GFN1-xTB (tight binding) gives rhombohedral MoS₂ (at 6 GPa) a frequency of the lowest Γ-point optical mode (negative values denote imaginary frequencies) of 255.2 1/cm. rigid-ion Morse (force field) predicts that rutile GeO₂ in P4₂/mnm (+1.6% uniaxial strain along [100], other dimensions held) has a frequency of the lowest Γ-point optical mode (negative values denote imaginary frequencies) of 215.0 1/cm. PBE gives otavite (CdCO₃) (-1.2% biaxial strain in the (10-10) plane) a frequency of the lowest Γ-point optical mode (negative values denote imaginary frequencies) of 91.33 1/cm, an ε_∞ (isotropic average) of 3.328 and a direction-averaged n(0) of 1.824. Measurements on unstrained CdCO3 (R-3c) find a refractive index of 1.83 (at 589 nm, in the basal plane, tabulated mineral optical data). rigid-ion Morse (force field) gives BaTiO3 in Amm2 (+3% uniaxial strain along [010]) (remark: doubtful) a frequency of the lowest Γ-point optical mode (negative values denote imaginary frequencies) of 179.1 1/cm. WC gives cubic CaTiO₃ a frequency of the lowest Γ-point optical mode (negative values denote imaginary frequencies) of -110.8 1/cm. PET-OMat-S (machine-learned potential) predicts that LaF₃ in Pnma (+0.5% uniaxial strain along [100]) has a frequency of the lowest Γ-point optical mode (negative values denote imaginary frequencies) of 74.84 1/cm. PBE predicts that tetragonal PbTiO3 in P4mm (-3% uniaxial strain along [100]) has a frequency of the lowest Γ-point optical mode (negative values denote imaginary frequencies) of 92.64 1/cm. PBEsol predicts that CaCdGeP₂ in P6₃mc (-2% uniaxial strain along [11-20]) has a frequency of the lowest Γ-point optical mode (negative values denote imaginary frequencies) of 33.78 1/cm. PBEsol predicts that CuAu-type NiPt has a frequency of the lowest Γ-point optical mode (negative values denote imaginary frequencies) of 184.1 1/cm. PBEsol predicts that CsCl-type LiHg (+1.5% uniaxial strain along [110], other dimensions held) has a frequency of the lowest Γ-point optical mode (negative values denote imaginary frequencies) of 264.6 1/cm. Stillinger-Weber (force field) predicts that CdHgSSe in R3m (-0.5% uniaxial strain along [0001]) has a frequency of the lowest Γ-point optical mode (negative values denote imaginary frequencies) of 64.80 1/cm. Tersoff (force field) predicts that ordered Si₀.₅Ge₀.₅ in Ama2 (+0.8% uniaxial strain along [100]) has a frequency of the lowest Γ-point optical mode (negative values denote imaginary frequencies) of 124.8 1/cm. MACE-MPA-0 (machine-learned potential) gives K4BiPO5 in Amm2 a frequency of the lowest Γ-point optical mode (negative values denote imaginary frequencies) of -55.41 1/cm. PBEsol gives orthorhombic PbCl₂ (+1.6% uniaxial strain along [100], other dimensions held) a frequency of the lowest Γ-point optical mode (negative values denote imaginary frequencies) of 22.00 1/cm, an ε_∞ (isotropic average) of 5.110 and a direction-averaged n(0) of 2.260. Experiment gives unstrained PbCl2 (Pnma) an electronic permittivity of 4.5 (square of refractive index). Experiment gives unstrained PbCl2 (cotunnite, Pnma) a refractive index of 2.217 (at 589 nm). PBE predicts that Nowotny–Juza LiMgAs (-0.75% uniaxial strain along [001]) has a frequency of the lowest Γ-point optical mode (negative values denote imaginary frequencies) of 241.7 1/cm, an ε_∞ (isotropic average) of 7.916 and a direction-averaged n(0) of 2.814. PBE gives BeO in F-43m (-0.8% biaxial strain in the (111) plane) a frequency of the lowest Γ-point optical mode (negative values denote imaginary frequencies) of 697.5 1/cm and an ε_∞ (isotropic average) of 3.103. When unstrained BeO (P63mc) is measured, the electronic permittivity is 2.9 (square of refractive index). CHGNet 0.3.0 (machine-learned potential) predicts that L10 PtZn in P4/mmm (remark: doubtful: it relaxed to a cell whose proportions differ from the given one's by over 8%) has a frequency of the lowest Γ-point optical mode (negative values denote imaginary frequencies) of 99.88 1/cm. PET-OMAD-S+D3(BJ) (machine-learned potential) predicts that Au₅HBr₄ in I4/mmm has a frequency of the lowest Γ-point optical mode (negative values denote imaginary frequencies) of -356.1 1/cm. r²SCAN gives AlNbO₄ in Pbcn (-1.2% biaxial strain in the (001) plane) a frequency of the lowest Γ-point optical mode (negative values denote imaginary frequencies) of 93.24 1/cm, an ε_∞ (isotropic average) of 5.017 and a direction-averaged n(0) of 2.240. PBEsol gives Ga2S2Te in I41md a frequency of the lowest Γ-point optical mode (negative values denote imaginary frequencies) of 47.20 1/cm, an ε_∞ (isotropic average) of 6.833, a direction-averaged n(0) of 2.614 and a birefringence Δn (n_e − n_o) of -0.088. PBE+D3(BJ) predicts that TaWSe₄ in P-6m2 has a frequency of the lowest Γ-point optical mode (negative values denote imaginary frequencies) of 24.52 1/cm. PET-OMat-S (machine-learned potential) gives CuCoNi2 in R-3m a frequency of the lowest Γ-point optical mode (negative values denote imaginary frequencies) of 97.03 1/cm. GFN1-xTB (tight binding) gives CuPt-ordered InP₀.₅As₀.₅ (-1% biaxial strain in the (0001) plane) a frequency of the lowest Γ-point optical mode (negative values denote imaginary frequencies) of 27.25 1/cm. MACE-MPA-0 (machine-learned potential) predicts that HfZrNO in R3m has a frequency of the lowest Γ-point optical mode (negative values denote imaginary frequencies) of 106.7 1/cm.